compound  symmetry  case  functional  remark  result  measured
ruthenium silicide RuSi2  Fm-3m, #225  on the lattice of CoSi2  rVV10  -  theoretical energy band gap 0.00 eV  -
magnesium copper oxide Mg2CuO3  Immm, #71  -0.8% uniaxial strain along [010]  MACE-MPA-0 (machine-learned potential)  -  volume per atom 9.6 A^3/atom  -
sodium lithium sulfide Na3LiS4  P-3m1, #164  +2.4% biaxial strain in the (0001) plane  LDA  -  ε_⊥ (normal to the (0001) plane) -0.813 %  -
Zn2Si2C3  R3m  -  PET-OMat-S (machine-learned potential)  -  volume per atom 11.4 A^3/atom  -
CuMg4As3  P-6m2  at 4 GPa  PBE+D3(BJ)  -  average DOS within approximately ±0.2 eV of the Fermi level 0.242 states/eV per atom  -
CoRh2O4  Fd-3m  at 6 GPa  PBE  -  theoretical energy band gap 0.41 eV  -
indium gallium selenide InGaSe2  P63mc, #186  -  PBE+D3(BJ)  without LO-TO splitting  highest Γ-point phonon frequency 266 1/cm  -
In3GaSe4  P3m1  +1% uniaxial strain along [0001]  GW (G0W0@PBE)  -  theoretical direct band gap 1.091 eV  -
indium gallium aluminum oxide In2GaAlO6  P-6m2, #187  -1% biaxial strain in the (0001) plane  PBEsol  -  theoretical energy band gap 1.70 eV  -
zinc-blende ZnS  F-43m  -  SevenNet-l3i5 (machine-learned potential)  -  formation enthalpy -0.82 eV/atom  formation enthalpy = -49.2 kcal/mol (zinc blende, 298 K)
gold lithium chloride AuLi5Cl6  R3, #146  -  PBE  -  volume per atom 21.9 A^3/atom  -
ZrSn3S2Se6  P3m1, #156  -  PBE+D3(BJ)  -  volume per atom 24.6 A^3/atom  -
Cd3Al intermetallic  I4/mmm, #139  at 8 GPa  PBE  -  average DOS within approximately ±0.2 eV of the Fermi level 0.324 states/eV per atom; average v_F 14.09 10⁵ m/s  -
VSnAs2Cl2  P2/m, #10  at 0.5 GPa  HSE06  -  theoretical energy band gap 0.00 eV  -
LaSO  Cmce, #64  -0.75% biaxial strain in the (001) plane  PET-OMAD-S (machine-learned potential)  -  ΔE vs. the undeformed cell 0.931 meV per atom; average in-plane normal stress (+ tensile, − compressive) -1.006 GPa  -
magnesium cadmium zinc oxide Mg2CdZnO4  C2/m, #12  -  PBEsol  -  static ε_r 20.5  -
sodium thallium zinc fluoride NaTlZn2F6  Pmm2, #25  -  WC  -  volume per atom 13.3 A^3/atom  -
PbFCl-type SrFBr  -  -3% uniaxial strain along [110], other dimensions held  PBE  -  CBM effective mass 0.41 m_e  -
hafnium titanium oxide HfTiO4  P-4m2, #115  on the lattice of HfZrO4  PBE0  -  theoretical direct band gap 4.486 eV  -
PbGe2ZrTe5  P3m1, #156  -  rev-vdW-DF2  -  volume per atom 30.3 A^3/atom  -
hafnium zirconium oxide HfZr4O10  R-3m, #166  -  r2SCAN+D3(BJ)-ATM  -  CBM effective mass 0.93 m_e  -
NaMgSb  P4/nmm  -  HSE06@PBE  -  theoretical energy band gap 1.56 eV  -
GeBi2Se2Te2  I-4m2, #119  -  r²SCAN  -  unit-cell parameter a 6.004 Å; lattice constant c 12.10 Å; density ρ 6.882 g/cc; average distance from each atom to its closest neighbor 2.950 Å  -
fcc Pd  -  -  PET-OMat-S (machine-learned potential)  -  modulus of rigidity (Hill average) 36.21 GPa; Young's modulus (Voigt–Reuss–Hill average) 101.0 GPa; elastic stiffness constant C11 178.4 GPa; elastic stiffness constant C12 149.6 GPa; elastic stiffness constant C44 65.79 GPa  shear modulus = 48 GPa (fcc, 293 K), Young's modulus = 113 GPa (polycrystal, 291 K, cast, static or longitudinal vibrations), C11 = 227.1 GPa (single crystal, 300 K), C12 = 177.1 GPa (single crystal, 293 K, ultrasonic), C44 = 71.37 GPa (single crystal, 293 K, ultrasonic)
Mg3Au intermetallic  P63/mmc, #194  -0.8% biaxial strain in the (0001) plane  EAM (force field)  -  volume per atom 22.4 A^3/atom  unstrained Mg3Au (P63/mmc): volume = 19.72 Å³/atom (diffraction)
tantalum germanide Ta3Ge5  P4/mmm, #123  -  PBEsol  -  average DOS within approximately ±0.2 eV of the Fermi level 0.790 states/eV per atom  -
magnesium cadmium aluminum oxide MgCdAl4O8  F-43m, #216  -  SevenNet-0 (machine-learned potential)  -  frequency of the lowest Γ-point optical mode (negative values denote imaginary frequencies) 148.8 1/cm  -
TiO2(B)  C2/m, #12  at 4 GPa  GFN1-xTB (tight binding)  without LO-TO splitting  highest Γ-point phonon frequency 775 1/cm  TiO2 (C2/m): highest zone-centre phonon = 857 cm⁻¹ (nanostructure, Raman spectroscopy)
HfSi7C8  P3m1, #156  -  GFN1-xTB (tight binding)  doubtful  directional harmonic mean hole mass ⟨1/m_h*⟩⁻¹ 1.611 m_e  -
GaS  P63/mmc  started as NiAs type  PBE+D3(BJ)  -  volume per atom 17.8 A^3/atom  -
FeNi7 intermetallic  Cmmm, #65  -1.2% uniaxial strain along [001]  PET-OMat-S (machine-learned potential)  -  ΔE vs. the undeformed cell 1.321 meV per atom; longitudinal stress in uniaxial tension (+) or compression (−) -3.312 GPa  -
Ge11Si  Cm  -1% biaxial strain in the (010) plane  PBEsol  -  unit-cell parameter a 17.21 Å; b 4.033 Å; lattice constant c 7.944 Å; density ρ 5.117 g/cc; average distance from each atom to its closest neighbor 2.426 Å; minimum first-shell distance around Si 2.396 Å  -